compound	space group	case	observed	method	result
rhombohedral zinc(II) selenide (ZnSe)	R3m, rhombohedral	-	ZnSe (cubic, F-43m): band gap = 2.67 eV (300 K)	hybrid DFT (HSE06)	computed min. direct gap 2.464 eV
CdZn4S3Te2	R3m	-	-	DFT (PBEsol)	computed min. direct gap 0.322 eV
hexagonal yttrium mononitride (YN)	P63/mmc, hexagonal	-	YN (Fm-3m): smallest direct gap = 1.45 eV (powder, optical absorption edge)	optB88-vdW	computed min. direct gap 1.016 eV
triclinic CuC2NH2Br	P-1, triclinic	-2.4% (010) biaxial strain	-	rev-vdW-DF2	computed min. direct gap 1.074 eV
tetragonal MoKLiO4	I-4, tetragonal	-	-	hybrid DFT (HSE06)	computed min. direct gap 6.215 eV
trigonal MgSrO2	P3121, trigonal	-	-	DFT (LDA)	computed min. direct gap 3.305 eV
Mg2Zn2SnSiO8	C2/m	-	-	hybrid DFT (HSE06)	computed min. direct gap 4.412 eV
monoclinic SnSr2O2SeS	Cm, monoclinic	+1% (100) biaxial strain	-	hybrid DFT (HSE06)	computed min. direct gap 3.047 eV
Zr2S4Br3Cl	P1	-	-	HSE06+D3(BJ)	computed min. direct gap 2.348 eV; harmonic mean of the directional hole effective masses 1.536 m₀; GH 15.46 GPa; aggregate Young's modulus Y (VRH) 38.75 GPa; polycrystalline Poisson's ratio ν (Hill average) 0.253
orthorhombic Au2RbAsSe4	I222, orthorhombic	under 1.5 GPa pressure	-	DD-RSH-CAM	computed min. direct gap 1.540 eV
tetragonal CdRbAs	P4/nmm, tetragonal	lattice parameters set to KCdAs values	-	hybrid DFT (HSE06)	computed min. direct gap 1.147 eV
tetragonal Ga3Os	P42/mnm, tetragonal	-2.4% (001) biaxial strain	-	hybrid DFT (HSE06)	computed min. direct gap 1.494 eV
rhombohedral NaH3N3C3O3Cl	R3m, rhombohedral	(0001) biaxial strain, ε∥ = -2.25%, ε⊥ = 0	-	HISS	computed min. direct gap 7.347 eV
tetragonal B2AsSb	P-4m2, tetragonal	[100]–[001] shear strain: +4.5%	-	GW (G0W0@HSE06)	computed min. direct gap 1.492 eV
trigonal ordered In0.5Al0.5N	P3m1, trigonal	uniaxially strained by +0.75% along [0001]	In0.5Al0.5N (alloy, wurtzite, P63mc): optical gap = 2.56 eV (film, sputtered on sapphire, degenerate n-type 10^20-10^21 cm-3, Burstein-Moss shifted)	mBJ	computed min. direct gap 1.466 eV
trigonal GaIn2N3	P-3m1, trigonal	+1% (0001) biaxial strain	-	optB88-vdW	computed min. direct gap 0.541 eV
tetragonal BSi2P	I-42d, tetragonal	uniaxially strained by -1.2% along [100]	-	hybrid DFT (HSE06)	computed min. direct gap 0.979 eV
trigonal ScHgRbF6	P312, trigonal	-	-	r2SCAN+rVV10	computed min. direct gap 3.971 eV
orthorhombic V2BiTaO10	Amm2, orthorhombic	lattice parameters set to TaNbV2O10 values	-	TASK	computed min. direct gap 1.895 eV
BeZnTe2	R3m	+2.4% biaxial strain in the (0001) plane, other dimensions held	-	r2SCAN0	computed min. direct gap 3.735 eV
tetragonal bismuth oxyselenide (Bi2O2Se)	I4/mmm, tetragonal	uniaxially strained by +1% along [100]	-	hybrid DFT (HSE06)	computed min. direct gap 1.992 eV
LiAlO2	I-42d	-	-	hybrid DFT (HSE06)	computed min. direct gap 7.147 eV
orthorhombic ordered Cs0.5Rb0.5Te	Pmc21, orthorhombic	-1% (001) biaxial strain	-	vdW-DF-cx	computed min. direct gap 1.004 eV
SrSe3	P-421m	-	-	DD-r2SCANH	computed min. direct gap 2.125 eV
trigonal AlBN2	P3m1, trigonal	under 10 GPa pressure	-	DD-r2SCANH	computed min. direct gap 7.675 eV
hexagonal Al2GaN3	P63mc, hexagonal	under 16 GPa pressure	Al2GaN3 (alloy, P63mc): band gap = 4.87 eV (film, optical transmittance and reflectance)	DFT (r2SCAN)	computed min. direct gap 4.271 eV
trigonal ZrNa2As2	P-3m1, trigonal	-	-	hybrid DFT (HSE06)	computed min. direct gap 0.907 eV
tetragonal ZnCd2BeTe4	I-4, tetragonal	-	-	HISS+SOC	computed min. direct gap 2.277 eV
hexagonal potassium metagallate (KGaO2)	P63/mmc, hexagonal	lattice parameters set to KScO2 values	-	hybrid DFT (HSE06)	computed min. direct gap 3.934 eV
orthorhombic Pt3TiZr2GeSi2	Imm2, orthorhombic	[010]–[001] shear strain: +2.25%	-	hybrid DFT (HSE06)	computed min. direct gap 1.871 eV
triclinic HfSnSiGeO7	P1, triclinic	uniaxially strained by -2.4% along [001]	-	LAK	computed min. direct gap 3.536 eV
YGaAlAs3	C2221	-	-	DSH	computed min. direct gap 2.107 eV